Simulation summary

formula  space group  system  measured  functional  result
ilmenite zinc tin trioxide  -  Hf_Zn center, 1-in-8 replacement  undoped ZnSnO3 (R-3): band gap = 3.7 eV (powder, optical absorption)  r2SCAN-L  theoretical maximum gap around the Fermi energy 1.314 eV; theoretical HOMO-LUMO gap 0.966 eV
trigonal ZrTaCSn  No. 164  N_C center (next to 6 Zr), 1-in-8 replacement  -  HSE  substitutional energy -1.33 eV
tetragonal Nb8NiPt3  No. 107  -  -  MACE-MPA-0 (machine-learned potential)  average volume per atom 16.9 Å^3/atom
tetragonal ZrIr2Pt  No. 123  V_Pt^0 center, 32-atom supercell, elemental reference states  -  GGA-PBEsol  energy of formation 3.56 eV
Na3LiWO5  P-1  -  -  DD-PBE0  theoretical maximum gap around the Fermi energy 6.531 eV; theoretical HOMO-LUMO gap 6.531 eV
rhombohedral MnNiSTe  No. 160  -  -  PBEsol+DMFT  highest long-lived on-site d-electron moment in the paramagnetic (PM) phase 3.969 Bohr magnetons; max. instantaneous d moment 4.075 Bohr magnetons
monoclinic CsZnBr3  No. 12  (001) surface plane, d_slab = 11.6 Å  -  mTASK  VBM depth below vacuum 6.89 eV
monoclinic HfPdSi  No. 11  V_Hf^0 center (next to 5 Hf, 5 Pd and 5 Si), supercell of 36 atoms  -  r²SCAN  average outward movement of the atoms coordinating the defect site -0.026 Å; maximum host-atom displacement 0.089 Å
tetragonal CrNi5Zn4  No. 123  -  -  GGA-PBEsol  bulk modulus B_0 187 GPa
Mg2CoIrSn2  P-4m2  -  -  HSE  bulk modulus B_0 88 GPa
monoclinic LiCrS2  No. 12  V_Li^0 center, supercell of 32 atoms  -  r²SCAN  theoretical maximum gap around the Fermi energy 1.581 eV; theoretical HOMO-LUMO gap 0.000 eV
tetragonal Ti3Fe2Al  No. 123  Ti_Al^0 center, supercell of 24 atoms  -  vdW-DF-C09  DOS near E_F (about ±0.4 eV) 0.799 states/eV per atom; near-E_F spin polarization -0.98 %; total spin moment m_s of the cell 0.714 Bohr magnetons; highest spin magnetic moment among all atomic sites 0.288 Bohr magnetons